Computed values

HSE06 run on Li2MgSiS2Te2 in C2 finished: theoretical band gap = 3.10 eV
PET-OMat-S (machine-learned potential) run on Ni3Bi2Te2 in C2/m (remark: without LO-TO splitting) finished: highest zone-center phonon frequency = 195 cm⁻¹
HSE06 run on PbBiAsO5 in P-1 finished: lattice constant a = 6.131 Å, lattice constant b = 7.176 Å, lattice constant c = 7.155 Å, density = 7.046 g/cm³, mean distance to the nearest neighbour = 1.873 Å
LAK run on Po2As2Se in R-3m (remark: doubtful: it includes the strain energy of another functional's geometry) finished: formation energy = 0.15 eV per atom
PBEsol0 run on GaSeBr7 in Pc finished: theoretical band gap = 3.80 eV
BLYP run on Mg2TiO4 in P-3m1, on the lattice of Mg2SiO4 finished: theoretical smallest direct gap = 4.699 eV
r²SCAN+D3(BJ) run on NbTe2 in P-6m2, -1% [1-100] uniaxial strain finished: density of states within about 0.4 eV of the Fermi level = 0.745 states/eV per atom, energy relative to the unstrained cell = 0.660 meV/atom, uniaxial stress, positive in tension = -0.929 GPa
optB88-vdW run on NiAs-type TiTe finished: volume = 21.5 Å³ per atom [measured: volume 20.34 Å³/atom (diffraction)]
r²SCAN run on ordered TiSi0.5Ge0.5 in C2/m finished: density of states within about 0.2 eV of the Fermi level = 0.516 states/eV per atom
HSE12 run on SrMgNi2Si2 in P-3m1 finished: theoretical band gap = 0.00 eV
r²SCAN run on Ge6Se5Te in C2/m finished: volume = 23.7 Å³ per atom
r²SCAN run on Ba3Ta2CrO9 in P-3m1, +1% uniaxial strain along [0001] finished: net magnetic moment = 0.13 μB per atom
PET-OMat-S (machine-learned potential) run on K3Ag2AuAs2 in C2/m, under biaxial strain of -1.2% in the (001) plane finished: energy relative to the unstrained cell = 0.871 meV/atom, mean in-plane stress, positive in tension = -0.407 GPa
HSE06+D3(BJ) run on CH7Ga3O in P-1, under biaxial strain of -2.4% in the (010) plane finished: theoretical smallest direct gap = 3.742 eV
r²SCAN run on CoRhNi4Zn2C2 in I4/mmm finished: volume = 10.8 Å³ per atom
evGW0@PBEsol run on AlBiSe in Pnma (remark: doubtful) finished: refractive index at 589 nm = 3.655, extinction coefficient at 589 nm = 0.415